r2SCAN gives LiZrPb (P6<sub>3</sub>/mmc, No. 194) a volume per atom of 20.3 A^3/atom.
r²SCAN+rVV10 gives MoO3 (P-1) a calculated E<sub>g</sub> of 1.29 eV. Experiment gives MoO3 (Pnma) a band gap of 2.9 eV (crystalline).
r2SCAN predicts that Fe<sub>2</sub>InCrS<sub>6</sub> (C2/c, No. 15) has a mass per unit volume of 3.94 g/cc, a ΔE vs. competing phases of 102 meV atom⁻¹ and an E<sub>coh</sub> of 3.92 eV atom⁻¹.
r²SCANh gives CuMg<sub>2</sub>GaS<sub>4</sub> (I-42m, No. 121) a net magnetization of 0.00 Bohr magnetons per atom.
r2SCAN predicts that Ni<sub>3</sub>Fe<sub>2</sub>SiO<sub>8</sub> (R-3m, No. 166) has a mass per unit volume of 5.41 g/cc, a ΔE vs. competing phases of 31 meV atom⁻¹ and an E<sub>coh</sub> of 5.36 eV atom⁻¹.
r2SCAN gives Hf<sub>5</sub>Ni<sub>8</sub>Ir<sub>2</sub>Pt<sub>5</sub> (P4/mmm, No. 123) a volume per atom of 14.2 A^3/atom.
r²SCANh predicts that CsAuO2 (C2/c) has a calculated E<sub>g</sub> of 3.03 eV.
r²SCAN+rVV10 predicts that Rb2AsTe3 (P2) has a mass per unit volume of 4.44 g/cc and an E<sub>coh</sub> of 2.70 eV atom⁻¹.
r2SCAN predicts that Mn<sub>5</sub>O<sub>8</sub> (C2/m, No. 12) has a maximum local moment m<sub>max</sub> of 3.96 μ_B, a μ<sub>0M</sub> of 0.00 T and a min(E<sub>non</sub>-FM) − E<sub>FM</sub> of -42.4 meV per magnetic atom. As measured, Mn5O8 (C2/m) has an ordered moment of 2.4 μB (for Mn, 9 K, neutron powder diffraction).
r2SCAN gives LaCoPH (P4/nmm, No. 129) a volume per atom of 15.2 A^3/atom.
r2SCAN gives Tl<sub>2</sub>Cu<sub>2</sub>ZrTe<sub>4</sub> (P4<sub>2</sub>/nnm, No. 134) (spin-restricted) an E<sub>form</sub> of -0.50 eV atom⁻¹.
r2SCAN gives cubic Sb<sub>2</sub>O<sub>3</sub> a mass per unit volume of 5.37 g/cc, a ΔE vs. competing phases of -59 meV atom⁻¹ and an E<sub>coh</sub> of 4.10 eV atom⁻¹. When it is measured, the density is 5.5 g/cm³ (senarmontite, specific gravity of mineral). When Sb2O3 (phase not stated) is measured, the cohesive energy is 4.14 eV per atom (heats of formation).
rev-vdW-DF2 gives TeBr<sub>2</sub> (P2<sub>1</sub>/c, No. 14) an E<sub>form</sub> of -0.22 eV atom⁻¹.
r2SCAN predicts that La4Pt11Au3 (R-3m) has a volume per atom of 19.6 A^3/atom.
optB86b-vdW gives Nd<sub>2</sub>N (R-3m, No. 166) (remark: 4f moments left out) a net magnetization of 0.23 Bohr magnetons per atom.
r2SCAN gives MnTi<sub>4</sub>N<sub>5</sub> (P4/nmm, No. 129) an E<sub>form</sub> of -1.66 eV atom⁻¹.